First-principles data

When NiZn3 [I4/mmm] is calculated with DFT (r2SCAN), the shear modulus is 37 GPa and the Young's modulus is 101 GPa.
We ran DFT (r2SCAN) on tetragonal Hf3Sb [I-4] (no spin) and found that its volume is 22.2 Å³ per atom.
When the (100) surface of zinc-blende ZnS [F-43m] (slab: large) is calculated with the study of adsorption in HSE06 (starting from r²SCAN's structures), the adsorption energy of H by HSE06 is 1.78 eV.
When Cr3Si-type Mo3Sn is calculated with r²SCAN+rVV10, the net magnetic moment is 0.00 μB per atom.
Experiment gives ZrBi (Cmcm) a volume of 24.80 Å³/atom (293 K, diffraction). We ran DFT (r2SCAN) on ZrBi [Cmcm] and found that its volume is 25.4 Å³ per atom.
When a Be interstitial in monoclinic Ag2CdSnSe2S2 [C2] is calculated with r²SCAN+rVV10, against HSE06's band edges, the defect's donor level, below the conduction-band bottom is 0.35 eV and the defect's deepest level, from the nearer band edge is 0.35 eV.
Experimentally, CuGaTe2 (I-42d) has an electronic permittivity of 8 (298 K, from refractive index squared). When chalcopyrite copper gallium ditelluride [I-42d] is calculated with DFT (r2SCAN), the electronic permittivity by r2SCAN is 11.46.
We ran DFT (r2SCAN) on a neutral Si vacancy in hafnon (hafnium orthosilicate) and found that its change of the net moment by a vacancy is 0.00 μB.
We ran DFT (r2SCAN) on rhombohedral ordered Mg0.5Cd0.5O [R-3m] and found that its elongation of the equilibrium shape is 1.02, its flatness of the equilibrium shape is 1, its share of the equilibrium shape on its main form of face is 100 %, its mean surface energy of the equilibrium shape is 0.84 J/m², its formation energy of a 5 nm particle is -1.969 eV per atom and its sphericity of the equilibrium shape is 0.81.
When tetragonal Cu2MgGeSe4 [I-4] is calculated with DFT (r2SCAN), the density is 4.96 g/cm³, the energy above competing phases is 24 meV/atom and the cohesive energy is 3.51 eV/atom.
When a (110)-oriented surface of B2 CaPd is calculated with DFT (r2SCAN), the work function is 3.11 eV.
When monoclinic ordered ZnSnSb1.5As0.5 [C2] is calculated with RPBE (remark: relaxed again to a volume 9% larger than its try's), the adsorption energy of H by RPBE is 0.42 eV.
When a N interstitial in orthorhombic SrMg4Ga2 [Cmmm] is calculated with revTPSS (remark: in a cell of 14 atoms), the binding energy of one added N atom is 1.14 eV and the volume that one added N atom takes up is -7.8 Å³.
When orthorhombic RhRuO4 [Cmmm] is calculated with DFT (r2SCAN), the net magnetic moment is 0.00 μB per atom.
We ran DFT (r2SCAN) on rhombohedral Sc4C2As [R-3m] and found that its formation energy is -0.81 eV per atom.
We ran RPBE on the (010) surface of Zr4N [Cmce] and found that its adsorption energy of H by RPBE is -0.911 eV.
We ran r²SCAN+rVV10 on triclinic RhNb9S20 [P-1] and found that its density is 4.46 g/cm³, its energy above competing phases is 46 meV/atom, its cohesive energy is 5.40 eV/atom and its states at Fermi level is 0.32 per eV per atom.
When InAl2N3 [Cm] is calculated with r²SCAN+rVV10, the volume is 12.0 Å³ per atom.
When orthorhombic Gd3Si2O8Br [Pnma] is calculated with hybrid DFT (HSE06), the theoretical band gap is 5.67 eV.
When monoclinic Ag2HgGeSe3S [Cm] is calculated with r²SCAN+rVV10, the formation energy is -0.23 eV per atom.
We ran DFT (r2SCAN) on a (100)-oriented surface of orthorhombic BaGe6 [Cmcm] and found that its surface energy is 0.54 J/m².
When orthorhombic CaFeO(AsO4) [P212121] is calculated with r²SCAN+U, the largest atomic moment is 3.83 μB, the magnetisation is 0.00 T and the lead of parallel spins over the best other order is -82 meV per magnetic atom.
We ran r²SCAN+rVV10 on tetragonal Rb2US4 [I4/mmm] and found that its bulk modulus is 35 GPa.
We ran hybrid DFT (HSE06) on Zn2SnGeP4 [I-4] and found that its theoretical band gap is 1.90 eV.